Simulation summary

- ZrO2 [P42/nmc]: GGA-PBEsol compression modulus 189 GPa [measured: ZrO2 (phase not stated): bulk modulus = 212 GPa]
- Ru5Ir2Ni3 [P3m1]: MACE-MPA-0 (machine-learned potential) compression modulus 288 GPa
- Mg2LaY2 [Cmcm]: GGA-PBEsol compression modulus 40 GPa
- Pd5Ag3 [Cmmm]: GGA-PBEsol compression modulus 168 GPa
- BaTlAs [P3m1]: GGA-PBEsol compression modulus 35 GPa
- LiAuHg4In2S8 [Pm]: GGA-PBEsol compression modulus 44 GPa
- Fe4PdNi7 [P-1]: EAM (force field) compression modulus 148 GPa
- ordered In0.5Ga0.5GeTe3 [P312]: r²SCAN+D3(BJ) compression modulus 27 GPa
- CaZrO3 (calcium zirconate) [R3c]: MACE-MPA-0+D3(BJ) (machine-learned potential) compression modulus 143 GPa [measured: CaZrO3 (Pnma): bulk modulus = 154 GPa (high-pressure diffraction)]
- FeIr4Zn [P4/mmm]: r²SCAN (remark: not the ground state; doubtful) compression modulus 255 GPa
- Rh4InSn6 [I-42m]: GGA-PBEsol compression modulus 116 GPa
- SnPtS2Te2 [Pm]: MACE-MPA-0+D3(BJ) (machine-learned potential) compression modulus 56 GPa
- KBr (potassium bromide) [R3m]: HSE compression modulus 14 GPa [measured: KBr (Fm-3m): bulk modulus = 15 GPa (adiabatic)]
- La4SbN2 [Cmcm]: SevenNet-l3i5 (machine-learned potential) compression modulus 80 GPa
- HfZrGa2 [I41md]: r²SCAN compression modulus 128 GPa
- TiMo2W3PtAl [P1]: HSE compression modulus 260 GPa